DFT results

| Compound | Symmetry | System | Functional | Remark | Volume [Å³ per atom] | observed |
|---|---|---|---|---|---|---|
| Cs2CoSe2O6 | C2/m | - | PBE+U | - | 18.4 | - |
| ZrNbO4 | P4/mmm | +1.6% [001] uniaxial strain | PET-OMat-S (machine-learned potential) | - | 11.1 | - |
| Ir3RhAl4 | Im-3m | - | r²SCAN | - | 13.4 | - |
| TiOF | R-3m | ε_biax = +0.5% in the (0001) plane | PET-OMat-S (machine-learned potential) | - | 10.5 | - |
| NiAl5 | Immm | at 1.5 GPa | PET-MAD-S 1.6 (machine-learned potential) | - | 15.0 | - |
| Ge3Sb2Se3Te3 | C2/m | - | SevenNet-0 (machine-learned potential) | - | 28.8 | - |
| TiS2 | P-3m1 | - | PBE+D3(BJ) | - | 18.0 | volume 19.14 Å³/atom (diffraction) |
| Ba3SnI8 | P3m1 | - | rev-vdW-DF2 | - | 48.1 | - |
| MgCd3Se2Te2 | P3m1 | - | AM05 | - | 31.4 | - |
| orthorhombic CrB | - | ε_biax = -0.8% in the (001) plane | GGA-PBEsol | - | 8.0 | unstrained CrB (Cmcm): volume 8.55 Å³/atom (diffraction) |
| Pb2FeTaO6 | P4/mmm | - | MACE-MPA-0 (machine-learned potential) | not the ground state | 13.3 | - |
| HfZr3O8 | C222 | ε_biax = -1.5% in the (100) plane | MACE-MPA-0 (machine-learned potential) | - | 14.6 | - |
| Ag3Cu2NiSb2 | Amm2 | - | PET-OMat-S (machine-learned potential) | doubtful: it relaxed to a cell whose proportions differ from the given one's by over 8% | 17.4 | - |
| cubic Si3N4 | - | at 1.5 GPa | GGA-PBE | - | 8.4 | Si3N4 (P63/m) at ambient pressure: volume 10.40 Å³/atom (295 K, diffraction) |
| InGaZnO4 | R3m | ε_biax = +1.2% in the (0001) plane | GGA-PBE | - | 12.5 | - |
| B2 LiCl | - | - | PET-OMAD-S (machine-learned potential) | - | 16.8 | LiCl (Fm-3m): volume 17.00 Å³/atom (diffraction) |